Calculated properties

Formula & Symmetry & Case & Functional & Remark & Result & measured \\
\hline
MgNiP & Pnma & - & r²SCAN & - & atomic volume 13.4 Å3/atom & - \\
HF + HCOOH (T = 225 °C, p = 3000 Pa) & - & - & PBE-D3 & the pressure is the additive's, beside 1,000 Pa of HF & transition-state energy with the helper on nitride -0.55 eV; ratio of additive-assisted to total nitride etch rate 0.95; transition-state energy E$_{TS}$ for the additive-assisted reaction on oxide 0.03 eV; log₁₀ S (selectivity for nitride) 4.53 & - \\
OsZn$_2$H$_6$ & P2$_1$/c & - & HSE06 & - & computed direct band gap 3.07 eV & - \\
TiP2 & I4/mcm & - & PBEsol & - & ΔH$_f$ -0.88 eV per atom & - \\
Th$_3$Sn$_2$ & P4/mbm & (111) slab & PBE & - & surface energy 1.17 J/m2 & - \\
VNiB & Cmcm & - & r²SCAN & - & mass density 7.04 g/cm3; signed distance to the hull of all other phases (positive above) 43 meV/atom; E$_{coh}$ 5.75 eV per atom; density of states at the Fermi level 0.61 per eV per atom & - \\
Er$_2$MgCo$_2$ & Cmmm & - & r²SCAN & - & atomic volume 20.9 Å3/atom & - \\
Th$_2$NiC$_2$ & I4/mmm & (110) slab, nonmagnetic calculation & r2SCAN+rVV10 & - & workfunction 3.03 eV & - \\
La$_2$Rh$_2$Ga & C2/c & - & r²SCAN & - & ΔH$_f$ -0.85 eV per atom & - \\
ZnO & P4/nmm & - & r2SCAN+rVV10 & - & ΔH$_f$ -1.33 eV per atom & ZnO (P63mc): formation enthalpy = -350.46 kJ/mol (single crystal, 298.15 K, calorimetry) \\
Li$_2$Si$_2$O$_5$ & Ccc2 & - & r2SCAN+rVV10 & - & atomic volume 11.2 Å3/atom & volume = 11.23 Å³/atom (293 K, diffraction) \\
Si: silicon with 1 C, 1 P and 1 H added, and 1 Si removed, in charge state +2, structure 7d9f0c & - & - & r²SCAN & - & energy difference ΔE with respect to the starting configuration -2.50 eV & - \\